First-principles data

At the DFT (LDA) level, Na3AsSe3 (P213) (+2.4% biaxial strain in the (001) plane) (remark: doubtful) shows a hole conductivity effective mass (directional harmonic mean) of 2.070 m0. Measurements on WO3 (P6/mmm) find a volume of 14.99 Å³/atom (diffraction). According to DFT-PBEsol, hexagonal WO3 (P6/mmm) has a V/N of 15 Å3/atom. At the DFT-PBEsol level, EuSnN₂ (P3m1) (-0.8% biaxial strain in the (0001) plane) (remark: doubtful) shows a spin polarization ratio near the Fermi energy of 89.56 %. According to rVV10, pyrite-type palladium diselenide has an average DOS within approximately ±0.4 eV of the Fermi level of 0.580 states/eV per atom. At the DFT-PBEsol level, Co₂Ni₂Ru (R3̄m) (remark: not the ground state) shows a V/N of 11 Å3/atom. At the DFT-PBE level, TmPdCoGe₂ (P4/nmm) shows a ΔHf of -0.6 eV/atom. According to GFN1-xTB (tight binding), ordered WS₀.₅Se₁.₅ (Pmn2₁) (-0.75% biaxial strain in the (001) plane) has a V/N of 18 Å3/atom. At the DFT (LDA) level, IrPdNi₂Si₂Ge₂ (Pm) (remark: doubtful: it includes the strain energy of another functional's geometry) shows a ΔHf of -0.5 eV/atom. According to DFT-r2SCAN, ordered In₀.₇₅Ga₀.₂₅ (Cmmm) (remark: doubtful) has a ⟨vF⟩ of 11.16 10⁵ m/s. At the DFT-PBEsol level, CoPdPt (I4mm) shows a magnetization M of 0.9 μ_B/atom. According to LDA (VWN), FeCoPd (Imm2) has a magnetization M of 1.6 μ_B/atom. At the DFT-PBE level, ordered PtGe₀.₅Si₀.₅ (Pmc2₁) shows an average DOS within approximately ±0.2 eV of the Fermi level of 0.246 states/eV per atom. At the revPBE level, orthorhombic tridymite (silicon dioxide) (C222₁) (+3% uniaxial strain along [010]) (remark: doubtful) shows a hole conductivity effective mass (directional harmonic mean) of 3.211 m0. At the PET-MAD-S 1.6 (machine-learned potential) level, Ta2CAl (R-3m) shows a ΔHf of -0.6 eV/atom. At the DFT-PBE level, FeCo₇ (Cmm2) (-1% uniaxial strain along [010]) shows a cell length a of 5.000 angstrom, a b lattice parameter of 8.049 angstrom, a c-axis lattice parameter of 4.323 angstrom, a mass density of 8.941 g/cm3, a ⟨dNN⟩ of 2.459 angstrom and a d_min(Co–first shell) of 2.449 angstrom. According to DFT-PBE, rock salt vanadium monocarbide (at 6 GPa) (remark: without LO-TO splitting) has a highest optical phonon frequency at Γ of 562 cm-1.